Calculated properties

GePbSSe in Pmn2_1, No. 31, (010)-oriented surface, thickness t = 11.5 Å by HSE06@PBE → calculated band-gap energy 1.0 eV
Pd2Si2Th in I4/mmm, No. 139, (100)-oriented surface, thickness t = 10.4 Å by PBEsol → calculated band-gap energy 0.0 eV
O2Ti in Pnma, No. 62 by HSE06 → calculated band-gap energy 4.5 eV; vs lab value: O2Ti (phase not stated): band gap 3.0 eV (bulk)
GaInSe2 in R3m, No. 160, two-dimensional crystal, 3 monolayers by HSE06@PBE → calculated band-gap energy 1.3 eV
O4SiSn in Cmmm, No. 65, (010)-oriented surface, thickness t = 13.0 Å by HSE06@PBE → calculated band-gap energy 3.1 eV
GeO8SiSn2 in Immm, No. 71 by HSEsol → calculated band-gap energy 2.9 eV
MgGeO3 in C2/m, (100) surface, 12.4 Å film by r2SCAN → calculated band-gap energy 3.6 eV; vs lab value: bulk MgGeO3 (Pbca): optical gap 5.68 eV (polycrystal, 295 K, diffuse reflectance)
SiSr in Cmcm, No. 63 by LDA → calculated band-gap energy 0.0 eV